Simulation summary

Formula  Space group  System  observed  Theory  Remark  Result
ordered Zn₀.₇₅Cd₀.₂₅  Pm3̄m, No. 221  -  -  PBEsol  -  electronic DOS in a window of about ±0.2 eV centered on the Fermi energy 0.320 states/eV per atom; Drude plasma energy ħω_p averaged over directions 11.37 eV; orientation-averaged ρλ product 6.047 10⁻¹⁶ Ω m²
beta-Al₂TiO₅  -  -1% uniaxial deformation along [001]  -  HSE06  -  theoretical minimum direct energy gap 4.985 eV
L1₁-ordered PtCu  -  -  -  HSE06  -  electronic DOS in a window of about ±0.2 eV centered on the Fermi energy 0.298 states/eV per atom; average vF 10.61 10⁵ m/s
CaAl2Ga2O7  P-1  -  -  LDA  doubtful  harmonic mean of the directional hole effective masses 1.671 m_0
ordered In₀.₂₅Al₀.₇₅As₀.₅Sb₀.₅  R3m, No. 160  +3% biaxial strain parallel to (0001)  -  r2SCAN  -  theoretical minimum direct energy gap 0.716 eV
NaLi2TlI4  Cmmm  -  -  PBEsol  -  ΔEf -1.16 eV atom⁻¹
ordered PtS₁.₅Te₀.₅  P3m1, No. 156  under biaxial strain of +3% in the (0001) plane, other dimensions fixed  -  r²SCAN+D3(BJ)  without LO-TO splitting  highest optical phonon frequency at Γ 316 1/cm
cubic perovskite SrFeO₃  Pm3̄m, No. 221  -  SrFeO3 (Pm-3m): band gap = 0.0 eV (film, ellipsometry)  MS-B86bl  -  theoretical bandgap 0.00 eV
BaCuSiGe2  I4mm  -  -  LDA  -  volume per atom 19.4 Å^3/atom
In3AlAs3Sb  Pmm2  -  -  PBEsol  -  lowest optical-branch frequency at the BZ center (negative for an imaginary mode) 48.23 1/cm
K₂TlPO₄  I4̄2m, No. 121  -  -  r2SCAN  doubtful  harmonic mean of the directional hole effective masses 4.695 m_0
CsLiZnF6  P312  -  -  r²SCAN+D3(BJ)-ATM  -  electronic DOS in a window of about ±0.2 eV centered on the Fermi energy 1.104 states/eV per atom